formula; space group; observed; theory; remark; highest zone-center phonon [cm⁻¹]
wurtzite GaAs; P63mc; GaAs (P63mc): highest zone-centre phonon 267 cm⁻¹ (nanostructure, Raman scattering at room temperature); GFN1-xTB (tight binding); without LO-TO splitting; 216